r2SCAN meta-GGA run on ordered Hg0.5Zn0.5Se (P3m1), pressure: 1.5 GPa finished: volumetric strain = -2.524 %
PBE0@PBE run on AlAuSe2, atomically thin sheet, +3% equibiaxial in-plane strain (remark: doubtful) finished: electron affinity = 4.2 eV
PET-MAD-S 1.6 (machine-learned potential) run on In4GaAlN6 (P3m1) finished: elastic modulus C44 = 57.18 GPa, Poisson's ratio (Voigt–Reuss–Hill average) = 0.309, empirical Vickers hardness estimate = 10.19 GPa, polycrystalline longitudinal sound velocity = 6.205 km s⁻¹, isotropic aggregate V_S = 3.261 km s⁻¹, Debye temperature Θ_D from the average sound velocity = 450.9 K
r2SCAN meta-GGA run on Ti2PbSrO6 (Imm2), under uniaxial strain of +1.5% in the [001] direction (remark: doubtful) finished: direction-averaged hole mass m_h (harmonic mean) = 1.154 m_e
DFT (PBEsol) run on NbTaO5 (P2/m), +2.25% [010]/[100] shear strain finished: m_e* = 0.44 m_e
PW91 run on Be4CdS5 (R3m) finished: m_e* = 0.61 m_e
DFT (PBE) run on Mg2CdZn5O8 (R3m), +1.5% biaxial strain in the (0001) plane finished: strain energy per atom = 3.076 meV/atom, mean in-plane stress σ_∥ (positive = tensile) = 3.064 GPa
DFT (PBE) run on Ni6BSi2 (P-62m) finished: E_form = -0.5 eV per atom
SevenNet-l3i5 (machine-learned potential) run on Ga2InScO6 (R3), (0001) in-plane biaxial strain of +1.6% finished: strain energy per atom = 6.168 meV/atom, mean in-plane stress σ_∥ (positive = tensile) = 5.386 GPa
PBE0@PBE run on tetragonal hafnia finished: computed minimum direct band gap = 7.329 eV; vs observed: HfO2 (monoclinic, P21/c): smallest direct gap 5.61 eV (powder, 300 K, diffuse reflectance)
WC run on CuLi2Cl3 (P-3m1), pressure: 6 GPa finished: computed minimum direct band gap = 3.393 eV
DFT (PBE) run on CrCTe (Pmn21) finished: magnetic moment per atom = 0.7 μB/atom
HSE03 run on ScAlN2 (P3m1), at 16 GPa finished: computed band gap = 2.8 eV
rVV10 run on ReSeTe (P-3m1) finished: computed band gap = 0.0 eV
rVV10 run on GeBi2In2Te7 (P-3m1) (remark: without LO-TO splitting) finished: maximum zone-center phonon frequency (no LO-TO splitting) = 141 cm-1
HSE06@PBE run on NbTaLi2O6 (R3), (0001) in-plane biaxial strain of +2.4% finished: computed minimum direct band gap = 5.400 eV
MACE-MPA-0 (machine-learned potential) run on Sr2YInSe5 (Cmc21) finished: incompressibility = 35 GPa
DFT (PBEsol) run on AgCu3O2 (Cmce), -1% uniaxial strain along [100] finished: cell volume per atom = 14 Å³ per atom
DFT (PBE) run on Al2CoIr (Fm-3m) finished: Debye temperature Θ_D from the average sound velocity = 434.1 K
SCAN run on PbRbI2Br (P4/mmm), pressure: 3 GPa finished: computed minimum direct band gap = 1.054 eV
DFT (PBE) run on tantalum phosphide (I41md), under uniaxial strain of -4.5% in the [100] direction finished: strain energy per atom = 28.16 meV/atom, uniaxial stress (tension positive) = -13.12 GPa
revPBE run on wurtzite ZnS (P63mc), -3.6% biaxial strain in the (11-20) plane finished: computed minimum direct band gap = 2.218 eV; vs observed: unstrained ZnS (2H, P63mc): band gap 3.91 eV (2 K, gap at Gamma)
MACE-MPA-0 (machine-learned potential) run on NaLaHf2S6 (Amm2) finished: E_form = -1.5 eV per atom
LDA (VWN) run on NiCoSi4 (R-3m) finished: mean density of states in a window of roughly ±0.2 eV centred on E_F = 0.181 states/eV per atom
MACE-MPA-0 (machine-learned potential) run on AgCoSi2 (Pmc21) (remark: doubtful: it relaxed to a cell whose proportions differ from the given one's by over 8%; without LO-TO splitting) finished: maximum zone-center phonon frequency (no LO-TO splitting) = 338 cm-1
PET-OMat-S+D3(BJ) (machine-learned potential) run on Al2InSc2N5 (R-3m), +4.5% [11-20]/[1-100] shear strain finished: strain energy per atom = 9.722 meV/atom, shear stress = 6.746 GPa
DFT (PBE) run on lead-tin yellow type I (Pb2SnO4) (P42/mbc) finished: lattice parameter a = 8.924 Å, cell length c = 6.481 Å, ρ = 7.685 g/cm³, mean nearest-neighbour (NN) spacing = 2.142 Å, shortest Pb–X distance (X in the first shell) = 2.236 Å, longest Pb–neighbour distance in the first coordination sphere = 2.359 Å; vs observed: a = 8.738, c = 6.313 Å (tetragonal)
DFT (PBE) run on fluorite-type nickel disilicide, (001) in-plane biaxial strain of +1.2% finished: ρ = 4.678 g/cm³, mean nearest-neighbour (NN) spacing = 2.366 Å, shortest Si–X distance (X in the first shell) = 2.366 Å, longest Si–neighbour distance in the first coordination sphere = 2.366 Å, out-of-plane strain normal to (001) = -1.657 %; vs observed: unstrained NiSi2 (Fm-3m): density 4.93 g/cm³
r2SCAN meta-GGA run on barium sulfide (Fm-3m), at the lattice parameters of PbS (remark: without LO-TO splitting) finished: maximum zone-center phonon frequency (no LO-TO splitting) = 216 cm-1; vs observed: unstrained BaS (NaCl type, Fm-3m): zone-centre TO phonon 158 cm⁻¹
PBE+D3(BJ) run on AlB5P6 (Amm2), pressure: 1 GPa finished: longest B–neighbour distance in the first coordination sphere = 1.937 Å, volumetric strain = -3.217 %
DFT (PBEsol) run on Li5F3Cl2 (R-3m) finished: m_e* = 0.72 m_e
DFT (PBEsol) run on Sn3Mg (P63/mmc) (remark: without LO-TO splitting) finished: maximum zone-center phonon frequency (no LO-TO splitting) = 163 cm-1